Computed values

compound & space group & system & functional & remark & result & experiment \\
\hline
Cs2RbInF6 (cesium rubidium indium fluoride) & Fm-3m & - & hybrid DFT (HSE06) & - & ΔEf -2.84 eV atom⁻¹ & - \\
UCoP2 & P4/nmm & +3% uniaxial strain along [001] & DFT (PBEsol) & - & DOS within ~0.2 eV of EF 1.610 states/eV per atom; spin polarisation in the vicinity of the Fermi level 55.83 %; largest single-site spin moment (m_max) 1.427 μB; elastic strain energy 3.543 meV/atom; uniaxial stress (tension positive) 2.809 GPa & - \\
Na4SnPb3Br12 & I4/m & - & DFT (r2SCAN) & - & average electron effective mass 0.22 m₀ & - \\
Y2Al3 & Cmcm & on the lattice of Y2Ga3 & HISS & - & calculated bandgap 0.00 eV & - \\
LaPtIn4Ga2 intermetallic & P4/mmm & biaxial ε∥ = -1.5%, (001) plane & DFT (r2SCAN) & - & lattice constant a 4.523 angstrom; unit cell dimension c 8.809 angstrom; density ρ 8.595 g/cm^3; average nearest-neighbor distance 2.748 angstrom; shortest bond length from Ga to its first coordination sphere 2.402 angstrom; maximum first-shell Ga–neighbour separation r_max 2.402 angstrom & - \\
Nb2Co7 intermetallic & C2/m & - & MACE-MPA-0 (machine-learned potential) & - & GH 83.32 GPa; aggregate Young's modulus Y (VRH) 223.6 GPa; Poisson's ratio νH in the Hill approximation 0.342; polycrystalline longitudinal elastic wave velocity vl 6.209 km/s; aggregate shear-wave velocity VS 3.042 km/s; Debye temperature ΘD from the average sound velocity 441.1 K & - \\
ordered CdS0.25Se0.5Te0.25 & I-4m2 & - & DFT (PBEsol) & - & average volume per atom 23.0 Å3/atom & - \\
AlLiF6 (aluminum lithium fluoride) & Fm-3m & - & SevenNet-l3i5 (machine-learned potential) & - & lowest optical phonon frequency at Γ (imaginary shown as negative) 72.95 cm-1 & - \\
magnesium orthosilicate & P-3m1 & biaxial ε∥ = -2.4%, (0001) plane & DFT (r2SCAN) & - & average volume per atom 10.0 Å3/atom & unstrained Mg2SiO4 (Pnma): volume = 10.37 Å³/atom (diffraction) \\
V3Ru2 & P4/mmm & +2% biaxial strain in the (110) plane, other dimensions held & DFT (PBEsol) & - & DOS within ~0.2 eV of EF 1.207 states/eV per atom; average in-plane normal stress (+ tensile, − compressive) 10.67 GPa & - \\
C22H14N2 & P21/c & at 2 GPa & rVV10 & - & calculated Eg (direct) 1.938 eV & - \\
Eu2BiSb2 & Immm & at 1 GPa & N12 & - & magnetic moment per atom 2.74 μ_B/atom & - \\
CaNiO2 (calcium nickel oxide) & P4/mmm & - & WC & - & magnetic moment per atom 0.10 μ_B/atom & - \\
W2NiPt intermetallic & Pmmm & - & MACE-MPA-0 (machine-learned potential) & without LO-TO splitting & maximum zone-center phonon frequency (no LO-TO splitting) 178 cm-1 & - \\
CoPtNi2Si4 & I4mm & +1.2% biaxial strain in the (001) plane & mTASK & - & DOS within ~0.2 eV of EF 0.250 states/eV per atom & - \\
Cd2Al2O5 (cadmium aluminum oxide) & R3m & - & hybrid DFT (HSE06) & - & average volume per atom 11.8 Å3/atom & - \\